DFT results

r²SCAN run on ordered Ga0.5Al0.5N in No. 156, with the lattice vectors of InAlN2 finished: direction-averaged hole mass mh (harmonic mean) = 0.537 m0
vdW-DF-cx run on AlCu6Ge in No. 25 finished: average volume per atom = 12.3 Å3/atom
PBE run on In3Al3As3Bi2Sb in Cm, on the lattice of Ga3Al3As3Bi2Sb finished: mean nearest-neighbour distance = 2.573 Å, average nearest-neighbor distance at the 4-coordinate In site = 2.710 Å
PBE run on Pb8MgAu in No. 21 finished: average volume per atom = 30.8 Å3/atom
LDA run on PbSiCSn in R3m, on the lattice of GeSiCSn finished: D(E) averaged from about 0.2 eV below to about 0.2 eV above EF = 0.325 states/eV per atom
B3LYP run on Al3As2Sb in I-4m2 finished: calculated band gap Eg = 2.44 eV
PBE+D3(BJ) run on MgCaCl4 in No. 12, uniaxial strain ∥ [010]: -1% finished: average volume per atom = 24.7 Å3/atom
PBEsol run on ordered Sn0.75Ge0.25O2 in No. 47, -0.5% isotropic strain within the (001) plane finished: direction-averaged hole mass mh (harmonic mean) = 1.515 m0, strain energy = 1.180 meV atom⁻¹, mean in-plane stress (negative in compression) = -2.856 GPa
PBEsol run on GaTiSb in No. 43, +2.4% biaxial (010) strain at constant perpendicular cell length finished: D(E) averaged from about 0.2 eV below to about 0.2 eV above EF = 0.388 states/eV per atom, strain energy = 12.04 meV atom⁻¹, mean in-plane stress (negative in compression) = 4.856 GPa
PBEsol run on ordered Zr0.5Ti0.5Si0.5Ge0.5 in No. 6, -1.5% isotropic strain within the (001) plane finished: average volume per atom = 16.3 Å3/atom
PBE run on WTaSe4 in No. 187 finished: D(E) averaged from about 0.2 eV below to about 0.2 eV above EF = 0.430 states/eV per atom
HSE06@PBE run on Ba2BiTaO6 in C2/m finished: calculated band gap Eg = 3.70 eV [experiment: Ba2BiTaO6 (R-3): band gap 3.2 eV (film, 40 nm, optical absorption)]
MACE-MPA-0 (machine-learned potential) run on Fe5Mn2 in No. 166 finished: bulk modulus B = 77 GPa
r²SCAN run on Sr4As2O in No. 139 finished: formation energy per atom = -1.87 eV/atom
r²SCAN run on ordered LiTa0.5Nb0.5O3 in No. 146, 54% unlike-species pairs, R3 ordering (remark: doubtful: it includes the strain energy of another functional's geometry) finished: E − E(R3 order, 100% unlike pairs) = 100.1 meV atom⁻¹
PBEsol run on cubic perovskite AlYO3 (remark: without LO-TO splitting) finished: maximum zone-center phonon frequency (no LO-TO splitting) = 797 cm^-1